At the PBEsol level, a neutral Va_Mn center in tetragonal BaMnPF (space group P4/nmm, No. 129) (32-atom cell) shows a density of states N(E) averaged over approximately E_F ± 0.4 eV of 0.505 states/eV per atom, a M_tot per cell of 9.05 Bohr magnetons and a largest local magnetic moment (spin contribution) of 2.139 Bohr magnetons.
At the r2SCAN level, cubic MgIrAgIn (space group F-43m, No. 216) shows a density of states N(E) averaged over approximately E_F ± 0.2 eV of 0.378 states/eV per atom and an average v_F of 8.370 10⁵ m/s.
At the r²SCAN+SOC level, monoclinic AuAgCuIn3 (space group C2/m, No. 12) (remark: doubtful: it includes the strain energy of another functional's geometry) shows an E_form of -0.02 eV per atom.
According to WC, the (100) surface plane of tetragonal SrAuP (space group I4_1md, No. 109) (10.7 Å film) has a density of states N(E) averaged over approximately E_F ± 0.2 eV of 0.265 states/eV per atom.
According to PBEsol+SOC, a Ti_Ba center in hexagonal barium nickelate (space group P6_3mc, No. 186) (1 in 6) has a M_tot per cell of 2.002 Bohr magnetons, a largest local magnetic moment (spin contribution) of 0.437 Bohr magnetons and a maximum magnitude of the site-projected orbital moment of 0.031 Bohr magnetons.
At the r²SCAN+rVV10+SOC level, the (10-10) surface plane of hexagonal Sc6RuP2 (space group P-62m, No. 189) (12.4 Å film) shows an E_surf of 1.12 J/m2.
At the r2SCAN level, cubic Ra2ScSbO6 (space group Fm-3m, No. 225) shows an electron band mass of 0.59 m_e.
At the HSE06 level, Ta substituting for Sn in SnS2 (space group I41/amd) (1 in 8) shows a computed largest spacing between adjacent energy levels near the Fermi level of 1.057 eV and a computed gap between the highest occupied and lowest unoccupied levels of 0.000 eV. In the lab, undoped SnS2 (2H polytype, hexagonal layered, P-3m1) shows a band gap of 2.25 eV (single crystal, 300 K, FTIR optical absorption).
According to PET-OMat-S (machine-learned potential), the (11-20) surface plane of hexagonal Zr4C2SbS (space group P-6m2, No. 187) (6.8 Å film) has an E_surf of 1.82 J/m2.
At the PBEsol level, the (10-10) surface plane of hexagonal Cu2Si (space group P-62m, No. 189) (9.9 Å film) shows a density of states N(E) averaged over approximately E_F ± 0.2 eV of 0.308 states/eV per atom.
According to PBEsol, a Ga_Al center (site 3 of 4) in rhombohedral CaY3Al8 (space group R3m, No. 160) (1 in 32) has an energy of substitution of -0.21 eV.
At the HSE06 level, In3B2PAs4 (space group Imm2) (remark: doubtful) shows a computed E_g of 0.33 eV.